First-principles data

ZrPd5Ag2(100) (No. 139), slab thickness = 4.0 Å by r2SCAN => workfunction 4.59 eV
HgHI (No. 1) by rMGGAC (remark: doubtful) => hole effective mass (harmonic mean over directions) 3.320 m_e
ScNbB3 (No. 63), B_i^0 center, calculated in a cell of 50 atoms by OFR2 => average DOS within approximately ±0.4 eV of the Fermi level 0.280 states/eV per atom
HfFe6Ga6 (No. 71), Hf_Ga^0 center (site 1 of 3), 26-atom host supercell, chemical potentials taken from the elemental phases by BEEF-vdW (remark: doubtful: it includes the strain energy of another functional's geometry) => E_f -0.23 eV
La2Pd2Cu (Immm), (100) surface, 9.1 Å film by HISS+SOC (remark: doubtful: it includes the strain energy of another functional's geometry) => E_surf 1.07 J/m2
RbAlS2 (No. 5), S_i^0 center, 32-atom host supercell, chemical potentials taken from the elemental phases by HSE06 (remark: doubtful: it includes the strain energy of another functional's geometry) => E_f 0.20 eV
ScNi3PtAu (No. 160) by r2SCAN+rVV10 => atomic volume 13.8 A^3/atom
La3RuIn (No. 194) by r2SCAN+rVV10 => theoretical band gap 0.00 eV
In2Al3P2As3(100) (No. 5), slab thickness = 4.5 Å by PBEsol => E_surf 1.09 J/m2
Sc3Zn2Ga (P4/mmm), (110) surface, 9.3 Å film by LDA => average DOS within approximately ±0.2 eV of the Fermi level 1.132 states/eV per atom
CaAl2Se4, (100) film, thickness: approx. 7 Å, indexing: ordered cell by PBEsol => E_vac − E_CBM 3.26 eV
MgRh2Si (Fm-3m), (110) surface, 8.4 Å film by r2SCAN+D3(BJ) => E_surf 1.96 J/m2
half-Heusler NbIrGe, Li_i^0 center, 24-atom host supercell, chemical potentials taken from the elemental phases by r2SCAN => E_f 0.37 eV
VAu7Cu8 (No. 139), intermediate pair by HISS (remark: doubtful: it includes the strain energy of another functional's geometry) => energy change ΔE on forming the pair from isolated defects -0.162 eV
Li2BaCaP2 (No. 164), Cs_Ba center, on 1 of 4 sublattice sites by vdW-DF3-opt1 => substitution energy E_sub 2.32 eV
AlB2-type WB2 (P6/mmm) by r2SCAN => atomic volume 8.8 A^3/atom; vs experimental value: volume = 8.03 Å³/atom (diffraction)
Pd3Au4Bi (No. 139), Pt_Pd center (next to 8 Au and 4 Pd), on 1 of 15 sublattice sites by r2SCAN => substitution energy E_sub 0.37 eV
BaVNiAs2 (No. 119), Zn_Ni center, on 1 of 5 sublattice sites by PBEsol+DMFT => largest screened d-shell local moment in the paramagnetic phase 1.299 Bohr magnetons, largest instantaneous d-electron local moment 2.267 Bohr magnetons
ZrMo2O8 (No. 12), Se_O center (site 3 of 3), on 1 of 48 sublattice sites by optB88-vdW (remark: doubtful: it includes the strain energy of another functional's geometry) => substitution energy E_sub 3.62 eV
La2Pt3Sn (No. 194), Sb_Sn center, on 1 of 6 sublattice sites by WC => average DOS within approximately ±0.4 eV of the Fermi level 0.688 states/eV per atom
FeGa2Se4 (No. 121) by PET-OMat-S (machine-learned potential) => atomic volume 24.9 A^3/atom
K3YV2O8 (P-3m1), Cl substituting for O (2-fold site), 12.5% Cl by mBJ => total spin magnetic moment of the cell 1 Bohr magnetons, maximum spin magnetic moment on a single atom 0.923 Bohr magnetons
LiFeO3 (R-3), neutral Li vacancy, 40-atom cell by r2SCAN => mean outward NN displacement Δr around the defect 0.044 Å, maximum host-atom displacement 0.105 Å
La8As3P3N (No. 166), V_P^0 center, 30-atom host supercell, chemical potentials taken from the elemental phases by r2SCAN => E_f 3.86 eV